{"compound": "ordered Cd0.5Hg0.5Se", "space_group": "R3m, No. 160", "system": "-1% biaxial strain in the (0001) plane", "method": "r2SCAN meta-GGA", "mean atomic volume [Å^3/atom]": 29}
{"compound": "Cs2RbI3", "space_group": "I4/mmm, No. 139", "system": "-1.5% uniaxial strain along [001]", "method": "HSE06@PBE", "calculated VBM–CBM gap [eV]": 4.9}
{"compound": "Ti5NbC3N3", "space_group": "Cm, No. 8", "system": "-2.4% uniaxial strain along [100], other dimensions held", "method": "PET-OMat-S (machine-learned potential)", "strain energy [meV/atom]": 8.610, "stress along the uniaxial loading direction (positive for tension) [GPa]": -11.49}
{"compound": "ferroelectric LiNbO3", "space_group": "R3c", "method": "MACE-MPA-0 (machine-learned potential)", "remark": "without LO-TO splitting", "highest Γ-point phonon frequency [cm^-1]": 844, "measured": "LiNbO3 (R-3): highest zone-centre phonon 738 cm⁻¹ (powder, Raman scattering)"}